First-principles data

Compound, Symmetry, Case, Method, Remark, Result, lab value
Ga2CuRh4Cr, No. 123, at 10 GPa, HSE, -, net magnetic moment 0.0 μB per atom, -
strontium zinc oxide (SrZnO2), No. 166, -, PBEsol+D3(BJ)+U, -, volume 18 Å³ per atom, SrZnO2 (Pnma): volume 13.90 Å³/atom (diffraction)
Ba2WO5, Pnma, +1.2% uniaxial strain along [100], r²SCAN, -, volume 15 Å³ per atom, -
GaIn4P5, No. 82, -, DFT-LDA, doubtful: it includes the strain energy of another functional's geometry, formation energy -0.2 eV per atom, -
HgZn5Te6, P3m1, -, PET-MAD-S 1.6+D3(BJ) (machine-learned potential), -, elastic constant C44 18.56 GPa; Poisson's ratio (Hill average) 0.302; longitudinal speed of sound in a polycrystal 3.531 km/s; transverse speed of sound in a polycrystal 1.879 km/s; elastic Debye temperature 203.4 K, -
Ni5Pt, No. 187, +1.5% biaxial strain in the (0001) plane, HSEsol, -, net magnetic moment 1.0 μB per atom, -
In4ZnMgO8, No. 160, -, GGA-PBEsol, without LO-TO splitting, highest zone-center phonon frequency 636 cm⁻¹, -
AlGaCdSTe2Se, No. 1, -, r²SCAN+D3(BJ), doubtful: it includes the strain energy of another functional's geometry, energy of mixing from CdGaAlSSe3 and CdGaAlSTe3 in the P1 structure 5.032 meV/atom, -
MnSrF6, No. 166, -, vdW-DF-C09, -, net magnetic moment 0.4 μB per atom, -
NaLiZrSe3, C2/m, -, r²SCAN, -, formation energy -1.5 eV per atom, -
FeTi4, No. 87, -, rev-vdW-DF2, -, formation energy -0.2 eV per atom, -
BeHgCd2S4, No. 25, -, r²SCAN, -, volume 22 Å³ per atom, -
CsFr2I3Cl6, No. 12, -, MS0, -, energy of mixing from FrICl2 and CsICl2 in the R-3m structure 0.097 meV/atom, -
HfTiZr2N4, No. 156, -, r²SCAN+SOC, -, formation energy -1.8 eV per atom, -
WTaNb4, No. 10, -, HSE, -, theoretical band gap 0.0 eV, -
Rh2W, No. 71, -, PET-OMat-S (machine-learned potential), -, formation energy -0.2 eV per atom, -